## pyrite-type PtSb₂ (#205), +1% biaxial strain parallel to (001)
DFT (PBE) results
cell volume per atom: 23.7 A^3/atom
experiment: unstrained PtSb2 (Pa-3): volume = 22.28 Å³/atom (diffraction)

## Fe (#139), [100] axis strained uniaxially by +1.6%
DFT (PBEsol) results
total magnetic moment per atom: 0.00 Bohr magnetons per atom
experiment: Fe (bct, I4/mmm): saturation moment per atom = 2.2 μB (40 K, 0.8 nm film on MgO(001), Au capped, polarised neutron reflection)

## Sc₃TiN₄ (#221), [111] axis strained uniaxially by +2%
r2SCAN meta-GGA results
strain energy per atom: 5.905 meV/atom
uniaxial stress (+ tensile, − compressive): 8.777 GPa

## YHf2Zr (P-6m2), at 0.5 GPa
DFT (PBEsol) results
a: 3.236 Å
unit-cell edge length c: 10.32 Å
ρ: 9.531 g/cm3
mean nearest-neighbour distance: 3.123 Å
shortest Y–X distance (X in the first shell): 3.236 Å
first-shell Y bond distance (max.): 3.286 Å